DFT results

Task: estimate the Boltzmann equation in r2SCAN result for BiScO4 (Cmmm) (temperature: 300).
Answer: average lattice thermal conductivity at room temperature (r2SCAN) 22.9 W/m-K, minimum over directions of the lattice thermal conductivity κl at room temperature from r2SCAN Boltzmann transport 15.41 W/m-K, ratio of κL in the most conductive direction to that in the least conductive at room temperature (Boltzmann transport, r²SCAN) 2.17, ⟨Γ/ω⟩ (phonon BTE, r2SCAN, 300 K) 1.31 % and off-diagonal share of the lattice thermal conductivity at room temperature from r2SCAN Boltzmann transport 1.02 %

Q: What does Boltzmann equation in r2SCAN give for Hf1 O4 Sn1 (Cmmm, #65) (temperature: 300)?
A: The average lattice thermal conductivity at room temperature (r2SCAN) is 32.7 W/m-K, the minimum over directions of the lattice thermal conductivity κl at room temperature from r2SCAN Boltzmann transport is 25.04 W/m-K, the ratio of κL in the most conductive direction to that in the least conductive at room temperature (Boltzmann transport, r²SCAN) is 1.84, the ⟨Γ/ω⟩ (phonon BTE, r2SCAN, 300 K) is 1.04 % and the off-diagonal share of the lattice thermal conductivity at room temperature from r2SCAN Boltzmann transport is 1.00 %.

Q: What does Boltzmann equation in r2SCAN give for Gd2 Mg1 O6 Si1 (P2_1/c, #14) (temperature: 300) (remark: without scattering by spins)?
A: The average lattice thermal conductivity at room temperature (r2SCAN) is 7.9 W/m-K, the minimum over directions of the lattice thermal conductivity κl at room temperature from r2SCAN Boltzmann transport is 6.71 W/m-K and the ratio of κL in the most conductive direction to that in the least conductive at room temperature (Boltzmann transport, r²SCAN) is 1.31.

Q: What does Boltzmann equation in r2SCAN give for Cs1 O3 Pa1 (Pm-3m, #221) (temperature: 300)?
A: The average lattice thermal conductivity at room temperature (r2SCAN) is 8.3 W/m-K, the minimum over directions of the lattice thermal conductivity κl at room temperature from r2SCAN Boltzmann transport is 8.34 W/m-K, the ratio of κL in the most conductive direction to that in the least conductive at room temperature (Boltzmann transport, r²SCAN) is 1.00, the ⟨Γ/ω⟩ (phonon BTE, r2SCAN, 300 K) is 2.60 % and the off-diagonal share of the lattice thermal conductivity at room temperature from r2SCAN Boltzmann transport is 3.44 %.

Q: What does Boltzmann equation in r2SCAN give for stannite CuZn2GaS4 (temperature: 300)?
A: The average lattice thermal conductivity at room temperature (r2SCAN) is 16.1 W/m-K, the minimum over directions of the lattice thermal conductivity κl at room temperature from r2SCAN Boltzmann transport is 15.79 W/m-K, the ratio of κL in the most conductive direction to that in the least conductive at room temperature (Boltzmann transport, r²SCAN) is 1.05, the ⟨Γ/ω⟩ (phonon BTE, r2SCAN, 300 K) is 2.29 % and the off-diagonal share of the lattice thermal conductivity at room temperature from r2SCAN Boltzmann transport is 1.47 %.

Task: estimate the Boltzmann equation in r2SCAN result for Al4GeAs2Se (I-4) (temperature: 300).
Answer: average lattice thermal conductivity at room temperature (r2SCAN) 35.6 W/m-K, minimum over directions of the lattice thermal conductivity κl at room temperature from r2SCAN Boltzmann transport 34.87 W/m-K, ratio of κL in the most conductive direction to that in the least conductive at room temperature (Boltzmann transport, r²SCAN) 1.03, ⟨Γ/ω⟩ (phonon BTE, r2SCAN, 300 K) 0.51 % and off-diagonal share of the lattice thermal conductivity at room temperature from r2SCAN Boltzmann transport 0.43 %

Task: estimate the Boltzmann equation in r2SCAN result for Al3 As4 In1 Se1 Zn1 (Cm, #8) (temperature: 300).
Answer: average lattice thermal conductivity at room temperature (r2SCAN) 13.0 W/m-K, minimum over directions of the lattice thermal conductivity κl at room temperature from r2SCAN Boltzmann transport 11.02 W/m-K, ratio of κL in the most conductive direction to that in the least conductive at room temperature (Boltzmann transport, r²SCAN) 1.42, ⟨Γ/ω⟩ (phonon BTE, r2SCAN, 300 K) 0.72 % and off-diagonal share of the lattice thermal conductivity at room temperature from r2SCAN Boltzmann transport 0.56 %

Task: estimate the Boltzmann equation in r2SCAN result for Ta2Fe3AlSb (R3m) (temperature: 300).
Answer: average lattice thermal conductivity at room temperature (r2SCAN) 14.13 W/m-K, minimum over directions of the lattice thermal conductivity κl at room temperature from r2SCAN Boltzmann transport 12.86 W/m-K, ratio of κL in the most conductive direction to that in the least conductive at room temperature (Boltzmann transport, r²SCAN) 1.15, mean phonon Γ/ω (r2SCAN, 300 K) 0.5 % and off-diagonal share of the lattice thermal conductivity at room temperature from r2SCAN Boltzmann transport 0.00 %

Q: What does Boltzmann equation in r2SCAN give for MgSnP2 (P-4m2) (temperature: 300)?
A: The average lattice thermal conductivity at room temperature (r2SCAN) is 28.2 W/m-K, the minimum over directions of the lattice thermal conductivity κl at room temperature from r2SCAN Boltzmann transport is 22.54 W/m-K, the ratio of κL in the most conductive direction to that in the least conductive at room temperature (Boltzmann transport, r²SCAN) is 1.38, the ⟨Γ/ω⟩ (phonon BTE, r2SCAN, 300 K) is 0.67 % and the off-diagonal share of the lattice thermal conductivity at room temperature from r2SCAN Boltzmann transport is 0.16 %.

Task: estimate the Boltzmann equation in r2SCAN result for Hf2 Hg1 O16 Ta2 Zr3 (P1, #1) (temperature: 300).
Answer: average lattice thermal conductivity at room temperature (r2SCAN) 4.26 W/m-K, minimum over directions of the lattice thermal conductivity κl at room temperature from r2SCAN Boltzmann transport 3.66 W/m-K, ratio of κL in the most conductive direction to that in the least conductive at room temperature (Boltzmann transport, r²SCAN) 1.30, mean phonon Γ/ω (r2SCAN, 300 K) 2.3 % and off-diagonal share of the lattice thermal conductivity at room temperature from r2SCAN Boltzmann transport 15.81 %

Task: estimate the Boltzmann equation in r2SCAN result for LiAlGe (F-43m) (temperature: 300).
Answer: average lattice thermal conductivity at room temperature (r2SCAN) 18.8 W/m-K, minimum over directions of the lattice thermal conductivity κl at room temperature from r2SCAN Boltzmann transport 18.78 W/m-K, ratio of κL in the most conductive direction to that in the least conductive at room temperature (Boltzmann transport, r²SCAN) 1.00, ⟨Γ/ω⟩ (phonon BTE, r2SCAN, 300 K) 0.86 % and off-diagonal share of the lattice thermal conductivity at room temperature from r2SCAN Boltzmann transport 0.84 %

Task: estimate the Boltzmann equation in r2SCAN result for Mg2InSbN4 (I-42m) (temperature: 300).
Answer: average lattice thermal conductivity at room temperature (r2SCAN) 59.7 W/m-K, minimum over directions of the lattice thermal conductivity κl at room temperature from r2SCAN Boltzmann transport 46.24 W/m-K, ratio of κL in the most conductive direction to that in the least conductive at room temperature (Boltzmann transport, r²SCAN) 1.44, ⟨Γ/ω⟩ (phonon BTE, r2SCAN, 300 K) 0.40 % and off-diagonal share of the lattice thermal conductivity at room temperature from r2SCAN Boltzmann transport 0.23 %

Measurements on ZrSiO4 (zircon, I41/amd) find a thermal conductivity of 5.02 W/(m K) (ceramic, 298 K).
Task: estimate the Boltzmann equation in r2SCAN result for reidite (ZrSiO4) (I41/a) (temperature: 300).
Answer: average lattice thermal conductivity at room temperature (r2SCAN) 16.4 W/m-K, minimum over directions of the lattice thermal conductivity κl at room temperature from r2SCAN Boltzmann transport 12.33 W/m-K, ratio of κL in the most conductive direction to that in the least conductive at room temperature (Boltzmann transport, r²SCAN) 1.50, ⟨Γ/ω⟩ (phonon BTE, r2SCAN, 300 K) 0.83 % and off-diagonal share of the lattice thermal conductivity at room temperature from r2SCAN Boltzmann transport 1.99 %

Task: estimate the Boltzmann equation in r2SCAN result for Cd1 Ge1 Rb2 (Cmcm, #63) (temperature: 300).
Answer: average lattice thermal conductivity at room temperature (r2SCAN) 0.76 W/m-K, minimum over directions of the lattice thermal conductivity κl at room temperature from r2SCAN Boltzmann transport 0.64 W/m-K, ratio of κL in the most conductive direction to that in the least conductive at room temperature (Boltzmann transport, r²SCAN) 1.43, ⟨Γ/ω⟩ (phonon BTE, r2SCAN, 300 K) 3.60 % and off-diagonal share of the lattice thermal conductivity at room temperature from r2SCAN Boltzmann transport 14.00 %

Task: estimate the Boltzmann equation in r2SCAN result for wurtzite-derived BeSiN2 (temperature: 300).
Answer: average lattice thermal conductivity at room temperature (r2SCAN) 144.5 W/m-K, minimum over directions of the lattice thermal conductivity κl at room temperature from r2SCAN Boltzmann transport 140.41 W/m-K, ratio of κL in the most conductive direction to that in the least conductive at room temperature (Boltzmann transport, r²SCAN) 1.05, ⟨Γ/ω⟩ (phonon BTE, r2SCAN, 300 K) 0.16 % and off-diagonal share of the lattice thermal conductivity at room temperature from r2SCAN Boltzmann transport 0.18 %

Q: What does Boltzmann equation in r2SCAN give for Al1 As1 Si2 (R3m, #160) (temperature: 300)?
A: The average lattice thermal conductivity at room temperature (r2SCAN) is 67.0 W/m-K, the minimum over directions of the lattice thermal conductivity κl at room temperature from r2SCAN Boltzmann transport is 54.45 W/m-K, the ratio of κL in the most conductive direction to that in the least conductive at room temperature (Boltzmann transport, r²SCAN) is 1.35, the ⟨Γ/ω⟩ (phonon BTE, r2SCAN, 300 K) is 0.33 % and the off-diagonal share of the lattice thermal conductivity at room temperature from r2SCAN Boltzmann transport is 0.15 %.

Q: What does Boltzmann equation in r2SCAN give for F6 K2 Ni1 (P-3m1, #164) (temperature: 300)?
A: The average lattice thermal conductivity at room temperature (r2SCAN) is 0.93 W/m-K, the minimum over directions of the lattice thermal conductivity κl at room temperature from r2SCAN Boltzmann transport is 0.77 W/m-K, the ratio of κL in the most conductive direction to that in the least conductive at room temperature (Boltzmann transport, r²SCAN) is 1.31, the ⟨Γ/ω⟩ (phonon BTE, r2SCAN, 300 K) is 7.80 % and the off-diagonal share of the lattice thermal conductivity at room temperature from r2SCAN Boltzmann transport is 27.00 %.

Q: What does Boltzmann equation in r2SCAN give for Be7 Ge1 N6 (C222, #21) (temperature: 300)?
A: The average lattice thermal conductivity at room temperature (r2SCAN) is 31.1 W/m-K, the minimum over directions of the lattice thermal conductivity κl at room temperature from r2SCAN Boltzmann transport is 27.14 W/m-K, the ratio of κL in the most conductive direction to that in the least conductive at room temperature (Boltzmann transport, r²SCAN) is 1.27, the ⟨Γ/ω⟩ (phonon BTE, r2SCAN, 300 K) is 0.63 % and the off-diagonal share of the lattice thermal conductivity at room temperature from r2SCAN Boltzmann transport is 1.45 %.

Task: estimate the Boltzmann equation in r2SCAN result for B1 C1 P1 Si1 (R3m, #160) (temperature: 300).
Answer: average lattice thermal conductivity at room temperature (r2SCAN) 344.9 W/m-K, minimum over directions of the lattice thermal conductivity κl at room temperature from r2SCAN Boltzmann transport 286.10 W/m-K, ratio of κL in the most conductive direction to that in the least conductive at room temperature (Boltzmann transport, r²SCAN) 1.31, ⟨Γ/ω⟩ (phonon BTE, r2SCAN, 300 K) 0.14 % and off-diagonal share of the lattice thermal conductivity at room temperature from r2SCAN Boltzmann transport 0.08 %

In the lab, Y2Si2O7 (C2/m) shows a thermal conductivity of 5.4 W/(m K) (295 K).
Q: What does Boltzmann equation in r2SCAN give for β-Y2Si2O7 (C2/m) (temperature: 300)?
A: The average lattice thermal conductivity at room temperature (r2SCAN) is 8.3 W/m-K, the minimum over directions of the lattice thermal conductivity κl at room temperature from r2SCAN Boltzmann transport is 6.22 W/m-K, the ratio of κL in the most conductive direction to that in the least conductive at room temperature (Boltzmann transport, r²SCAN) is 1.69, the ⟨Γ/ω⟩ (phonon BTE, r2SCAN, 300 K) is 1.71 % and the off-diagonal share of the lattice thermal conductivity at room temperature from r2SCAN Boltzmann transport is 3.49 %.

Q: What does Boltzmann equation in r2SCAN give for Br1 H4 K3 Ni1 (P4/nmm, #129) (temperature: 300)?
A: The average lattice thermal conductivity at room temperature (r2SCAN) is 1.3 W/m-K, the minimum over directions of the lattice thermal conductivity κl at room temperature from r2SCAN Boltzmann transport is 0.97 W/m-K, the ratio of κL in the most conductive direction to that in the least conductive at room temperature (Boltzmann transport, r²SCAN) is 1.50, the ⟨Γ/ω⟩ (phonon BTE, r2SCAN, 300 K) is 6.60 % and the off-diagonal share of the lattice thermal conductivity at room temperature from r2SCAN Boltzmann transport is 19.00 %.

Q: What does Boltzmann equation in r2SCAN give for Ca1 Cu1 H1 O5 V1 (P2_12_12_1, #19) (temperature: 300) (remark: without scattering by spins)?
A: The average lattice thermal conductivity at room temperature (r2SCAN) is 2.23 W/m-K, the minimum over directions of the lattice thermal conductivity κl at room temperature from r2SCAN Boltzmann transport is 1.66 W/m-K and the ratio of κL in the most conductive direction to that in the least conductive at room temperature (Boltzmann transport, r²SCAN) is 1.66.

Experiment gives LaAlO3 (R-3c) a thermal conductivity of 9 W/(m K) (295 K).
Task: estimate the Boltzmann equation in r2SCAN result for rhombohedral LaAlO3 (R-3c) (temperature: 300).
Answer: average lattice thermal conductivity at room temperature (r2SCAN) 10.2 W/m-K, minimum over directions of the lattice thermal conductivity κl at room temperature from r2SCAN Boltzmann transport 9.49 W/m-K, ratio of κL in the most conductive direction to that in the least conductive at room temperature (Boltzmann transport, r²SCAN) 1.21, ⟨Γ/ω⟩ (phonon BTE, r2SCAN, 300 K) 2.06 % and off-diagonal share of the lattice thermal conductivity at room temperature from r2SCAN Boltzmann transport 7.36 %

Task: estimate the Boltzmann equation in r2SCAN+rVV10 result for Br6 I8 Pt7 (Cmce, #64) (temperature: 300).
Answer: average lattice thermal conductivity at room temperature (r2SCAN) 0.37 W/m-K, minimum over directions of the lattice thermal conductivity κl at room temperature from r2SCAN Boltzmann transport 0.33 W/m-K, ratio of κL in the most conductive direction to that in the least conductive at room temperature (Boltzmann transport, r²SCAN) 1.21, ⟨Γ/ω⟩ (phonon BTE, r2SCAN, 300 K) 2.09 % and off-diagonal share of the lattice thermal conductivity at room temperature from r2SCAN Boltzmann transport 12.22 %

Task: estimate the Boltzmann equation in r2SCAN result for Bi2 Cs3 Y1 (Ibam, #72) (temperature: 300).
Answer: average lattice thermal conductivity at room temperature (r2SCAN) 0.41 W/m-K, minimum over directions of the lattice thermal conductivity κl at room temperature from r2SCAN Boltzmann transport 0.29 W/m-K, ratio of κL in the most conductive direction to that in the least conductive at room temperature (Boltzmann transport, r²SCAN) 2.09, ⟨Γ/ω⟩ (phonon BTE, r2SCAN, 300 K) 3.78 % and off-diagonal share of the lattice thermal conductivity at room temperature from r2SCAN Boltzmann transport 15.90 %

Measurements on GaAs (F-43m) find a thermal conductivity of 0.46 W/(cm K) (300 K).
Q: What does Boltzmann equation in r2SCAN give for 2H-GaAs (temperature: 300)?
A: The average lattice thermal conductivity at room temperature (r2SCAN) is 37.9 W/m-K, the minimum over directions of the lattice thermal conductivity κl at room temperature from r2SCAN Boltzmann transport is 36.59 W/m-K, the ratio of κL in the most conductive direction to that in the least conductive at room temperature (Boltzmann transport, r²SCAN) is 1.05, the ⟨Γ/ω⟩ (phonon BTE, r2SCAN, 300 K) is 0.48 % and the off-diagonal share of the lattice thermal conductivity at room temperature from r2SCAN Boltzmann transport is 0.09 %.

Task: estimate the Boltzmann equation in r2SCAN result for GaAlN2 (P3m1) (temperature: 300).
Answer: average lattice thermal conductivity at room temperature (r2SCAN) 186.4 W/m-K, minimum over directions of the lattice thermal conductivity κl at room temperature from r2SCAN Boltzmann transport 132.79 W/m-K, ratio of κL in the most conductive direction to that in the least conductive at room temperature (Boltzmann transport, r²SCAN) 1.61, ⟨Γ/ω⟩ (phonon BTE, r2SCAN, 300 K) 0.31 % and off-diagonal share of the lattice thermal conductivity at room temperature from r2SCAN Boltzmann transport 0.03 %

Q: What does Boltzmann equation in r2SCAN give for VS (P63/mmc) (temperature: 300) (remark: without scattering by spins)?
A: The average lattice thermal conductivity at room temperature (r2SCAN) is 22.9 W/m-K, the minimum over directions of the lattice thermal conductivity κl at room temperature from r2SCAN Boltzmann transport is 21.10 W/m-K and the ratio of κL in the most conductive direction to that in the least conductive at room temperature (Boltzmann transport, r²SCAN) is 1.26.

Q: What does Boltzmann equation in r2SCAN give for CaSe (P63/mmc) (temperature: 300)?
A: The average lattice thermal conductivity at room temperature (r2SCAN) is 8 W/m-K, the minimum over directions of the lattice thermal conductivity κl at room temperature from r2SCAN Boltzmann transport is 7.52 W/m-K, the ratio of κL in the most conductive direction to that in the least conductive at room temperature (Boltzmann transport, r²SCAN) is 1.18, the ⟨Γ/ω⟩ (phonon BTE, r2SCAN, 300 K) is 1.17 % and the off-diagonal share of the lattice thermal conductivity at room temperature from r2SCAN Boltzmann transport is 1.15 %.

Task: estimate the Boltzmann equation in r2SCAN result for K8 Sb4 Sn1 (Fd-3m, #227) (temperature: 300).
Answer: average lattice thermal conductivity at room temperature (r2SCAN) 0.78 W/m-K, minimum over directions of the lattice thermal conductivity κl at room temperature from r2SCAN Boltzmann transport 0.78 W/m-K, ratio of κL in the most conductive direction to that in the least conductive at room temperature (Boltzmann transport, r²SCAN) 1.00, ⟨Γ/ω⟩ (phonon BTE, r2SCAN, 300 K) 2.30 % and off-diagonal share of the lattice thermal conductivity at room temperature from r2SCAN Boltzmann transport 19.00 %

In experiments on SrWO4 (I41/a), the thermal conductivity is 3 W/(m K) (single crystal, 298 K).
Q: What does Boltzmann equation in r2SCAN give for SrWO4 (P21/c) (temperature: 300)?
A: The average lattice thermal conductivity at room temperature (r2SCAN) is 0.86 W/m-K, the minimum over directions of the lattice thermal conductivity κl at room temperature from r2SCAN Boltzmann transport is 0.80 W/m-K, the ratio of κL in the most conductive direction to that in the least conductive at room temperature (Boltzmann transport, r²SCAN) is 1.17, the ⟨Γ/ω⟩ (phonon BTE, r2SCAN, 300 K) is 7.89 % and the off-diagonal share of the lattice thermal conductivity at room temperature from r2SCAN Boltzmann transport is 47.91 %.

When CuAlO2 (R-3m) is measured, the thermal conductivity is 3.5 W/(m K) (delafossite, 298 K).
Task: estimate the Boltzmann equation in r2SCAN result for delafossite CuAlO2 (R-3m) (temperature: 300).
Answer: average lattice thermal conductivity at room temperature (r2SCAN) 61.3 W/m-K, minimum over directions of the lattice thermal conductivity κl at room temperature from r2SCAN Boltzmann transport 55.96 W/m-K, ⟨Γ/ω⟩ (phonon BTE, r2SCAN, 300 K) 1.72 % and off-diagonal share of the lattice thermal conductivity at room temperature from r2SCAN Boltzmann transport 0.25 %